{"formula": "C₉H₁₁O₃N", "sg": "P1, No. 1", "xc": "r²SCAN+rVV10", "mean atomic volume [A^3/atom]": 8.9, "experiment": "volume 9.32 Å³/atom (173 K, diffraction)"}
{"formula": "RuPd₇", "sg": "Fm3̄m, No. 225", "case": "99Ru nuclear gamma resonance (NGR) spectrum", "xc": "DFT (r2SCAN)", "Ru isomer shift relative to Ru metal [mm/s]": -0.27, "nuclear quadrupole coupling constant of ruthenium [mm/s]": 0.09, "electric field gradient Vzz at Ru [×10²¹ V/m²]": 1.13, "EFG asymmetry parameter η at the Ru site": 0.00}
{"formula": "Sc₂Zn₄Al₃", "sg": "Cmce, No. 64", "xc": "DFT (r2SCAN)", "formation energy [eV atom⁻¹]": -0.31}
{"formula": "Mg3PdGa", "sg": "Pm", "xc": "DFT (r2SCAN)", "mean atomic volume [A^3/atom]": 18.4}
{"formula": "RbSr₂F₆", "sg": "Fmmm, No. 69", "xc": "DFT (r2SCAN)", "Sr 4d projected DOS at the Fermi level (states/eV per Sr atom)": 0.006, "F 2p projected DOS at the Fermi level (states/eV per F atom)": 0.37}
{"formula": "SrPb2CrF8", "sg": "P-1", "xc": "r²SCAN+U", "absolute value of the spin moment μS at the Cr site (SOC included) [Bohr magnetons]": 3.06, "net spin moment μS from a spin-orbit calculation [μB per formula unit]": 4.00}
{"formula": "CsK2SbI6", "sg": "R3", "xc": "r²SCAN+rVV10", "⟨V_Bader⟩(Cs) [Å3]": 41.1, "⟨V_Bader⟩(K) [Å3]": 23.1, "⟨V_Bader⟩(Sb) [Å3]": 23.5, "⟨V_Bader⟩(I) [Å3]": 57.3}
{"formula": "In₂TeS₄", "sg": "I4/m, No. 87", "xc": "r²SCAN+rVV10", "valence-band hole effective mass within the ab plane [m₀]": 2.2, "c-axis hole mass mh,c [m₀]": 2.8}
{"formula": "Tl₅Te₂Br", "sg": "I4/mcm, No. 140", "xc": "r²SCAN+rVV10 shifted to the HSE06 gap", "calculated optical absorption onset relative to Eg [eV]": 0.94, "direct absorption edge (α = 10 μm⁻¹) [eV]": 1.77, "linear absorption coefficient (direct transitions, 589 nm) [per μm]": 19, "photovoltaic efficiency limit of a 0.5 μm film from direct optical transitions [%]": 3.1}
{"formula": "Cs2TcBr5Cl", "sg": "I4mm", "xc": "r²SCAN+rVV10", "valence-band hole effective mass within the ab plane [m₀]": 1.9, "c-axis hole mass mh,c [m₀]": 5.8}
{"formula": "Y₂NiAu₃Ga₄", "sg": "P4̄m2, No. 115", "xc": "DFT (r2SCAN)", "perceptual lightness L*": 78, "CIELAB a* (+ red, − green)": 0.00, "colour coordinate b*": 5, "chroma in the CIE L*a*b* colour space": 5}
{"formula": "CaLaMo₂O₆", "sg": "Pm, No. 6", "xc": "r²SCAN+U shifted to the HSE06 gap", "zero-frequency electronic refractive index": 2.39, "electronic part of the relative permittivity (εel)": 5.73, "Δn(λ → ∞)": 0.342, "birefringence value (Δn) at λ = 589 nm": 1.341, "direct absorption edge (α = 1 μm⁻¹) [eV]": 1.45, "calculated optical absorption onset relative to Eg [eV]": 0.13}